First-principles data

When SnSeO5 (space group Pnma) is calculated with MACE-MPA-0 (machine-learned potential), the lowest zone-center optical phonon frequency (negative if imaginary) is -118.4 cm^-1.
We ran PBE+D3(BJ) on chromium trioxide (CrO$_3$) (space group No. 40) (+1.6% biaxial strain parallel to (010)) (remark: doubtful) and found that its reciprocal of the direction-averaged inverse hole effective mass is 2.617 m_e.
When cadmium mercury zinc sulfide (CdHgZn$_2$S$_4$) (space group No. 156) is calculated with PBE, the lowest zone-center optical phonon frequency (negative if imaginary) is 29.31 cm^-1.
When Nb$_4$CN$_3$ (space group No. 156) (-0.75% biaxial strain parallel to (0001)) is calculated with PBE, the lattice parameter along the a axis is 3.194 angstrom, the c lattice constant is 12.04 angstrom, the volumetric mass density is 6.647 g/cm3, the ⟨d$_{NN}$⟩ is 2.005 angstrom, the shortest Nb–X distance (X in the first shell) is 1.976 angstrom and the distance from Nb to its farthest first-shell neighbor is 2.119 angstrom.
We ran LDA on Al2PAs (space group R3m) and found that its reciprocal of the direction-averaged inverse hole effective mass is 0.279 m_e, its arithmetic mean of the Voigt and Reuss shear moduli is 43.91 GPa, its E$_{Hill}$ is 111.8 GPa, its elastic stiffness coefficient c$_{11}$ is 149.5 GPa and its elastic stiffness coefficient c$_{12}$ is 53.19 GPa.
When Hg2Zn2S3Se (space group P3m1) is calculated with PBEsol, the arithmetic mean of the Voigt and Reuss shear moduli is 20.91 GPa, the E$_{Hill}$ is 56.43 GPa, the elastic stiffness coefficient c$_{11}$ is 84.70 GPa, the elastic stiffness coefficient c$_{12}$ is 47.88 GPa, the elastic stiffness coefficient c$_{13}$ is 45.13 GPa and the elastic stiffness coefficient c$_{33}$ is 122.8 GPa.
We ran PBE on MnGeO$_4$ (space group No. 65) and found that its reciprocal of the direction-averaged inverse hole effective mass is 1.644 m_e and its highest spin magnetic moment among all atomic sites is 2.614 Bohr magnetons.
We ran PBE+U on tantalum niobium oxide (TaNbO$_5$) (space group No. 12) and found that its cell volume per atom is 14.1 Å³/atom.
We ran PET-OMAD-S (machine-learned potential) on β-LiAl (space group Fd-3m) (+3% uniaxial strain along [001]) (remark: without LO-TO splitting) and found that its highest phonon wavenumber at q = 0 (without LO–TO splitting) is 356 cm^-1.
When SnGeO$_4$ (space group No. 65) (+1% biaxial strain parallel to (001)) is calculated with TPSS, the energy difference ΔE with respect to the unstrained lattice is 1.947 meV/atom and the mean in-plane stress (negative in compression) is 3.143 GPa.
When wurtzite germanium carbide (under 3 GPa) is calculated with HSE06@PBE, the calculated bandgap energy is 3.27 eV.
When intermetallic NbWMo$_3$ (space group No. 42) is calculated with MACE-MPA-0 (machine-learned potential), the arithmetic mean of the Voigt and Reuss shear moduli is 107.3 GPa, the E$_{Hill}$ is 287.9 GPa, the ν (Hill average) is 0.341, the polycrystalline longitudinal sound velocity is 6.204 km/s, the transverse acoustic velocity v$_T$ in polycrystalline form is 3.045 km/s and the Θ$_D$ (elastic) is 402.4 K.
We ran PBE on BaNb2P2O11 (space group R-3m) and found that its volumetric mass density is 3.838 g/cm3, its ⟨d$_{NN}$⟩ is 1.745 angstrom, its lattice parameter along the a axis is 5.335 angstrom, its c lattice constant is 29.54 angstrom and its ⟨d⟩ from the P site to its 4 NNs is 1.552 angstrom.
We ran SevenNet-0 (machine-learned potential) on HZO (HfZrO$_4$) (space group No. 7) (under uniaxial strain of -0.8% in the [001] direction) and found that its cell volume per atom is 11.5 Å³/atom.
We ran LDA on bismuth selenobromide (BiSeBr) (space group No. 62) (in the unit cell of BiSeI) and found that its calculated bandgap energy is 1.33 eV. Experimentally, unstrained BiSeBr (Pnma) has an optical gap of 1.5 eV (light polarised E parallel to c).
When iron chromium fluoride (FeCrF$_5$) (space group No. 2) is calculated with PBE+U, the ΔH$_f$ is -2.83 eV/atom.
We ran PBEsol on ScTiBiAlO$_6$ (space group No. 146) and found that its lattice parameter along the a axis is 5.391 angstrom, its c lattice constant is 13.51 angstrom, its volumetric mass density is 6.221 g/cm3, its ⟨d$_{NN}$⟩ is 1.984 angstrom, its shortest Bi–X distance (X in the first shell) is 2.278 angstrom and its distance from Bi to its farthest first-shell neighbor is 2.278 angstrom.
We ran PBE on paraelectric LiNbO3 (space group R-3c) (-1% biaxial strain in the (11-20) plane) and found that its energy difference ΔE with respect to the unstrained lattice is 2.385 meV/atom and its mean in-plane stress (negative in compression) is -3.259 GPa.
We ran PBEsol on intermetallic La$_2$Pd$_2$Pb (space group No. 127) and found that its cell volume per atom is 24.3 Å³/atom. Experimentally, it has a volume of 24.87 Å³/atom (diffraction).
We ran CHGNet 0.3.0 (machine-learned potential) on a nanosheet of tantalum disulfide (TaS$_2$) (biaxial strain ε$_∥$ = +1%) and found that its energy difference ΔE with respect to the unstrained lattice is 1.764 meV/atom and its average in-plane stress (tensile positive) is 0.780 N/m.
When SnSi$_5$C$_6$ (space group No. 156) is calculated with HSE06@PBE, the calculated minimum direct energy gap is 3.438 eV.
We ran GW (G0W0 from PBE) on K2HF (space group P4/mmm) (+1% biaxial strain in the (110) plane) and found that its calculated minimum direct energy gap is 7.221 eV.
We ran GFN1-xTB (tight binding) on tin silicide (Sn$_5$Si$_3$) (space group No. 215) and found that its cell volume per atom is 29.0 Å³/atom.
We ran PBE on tantalum selenide (TaSe$_4$) (space group No. 124) (remark: doubtful) and found that its DOS near E$_F$ (about ±0.2 eV) is 0.285 states/eV per atom.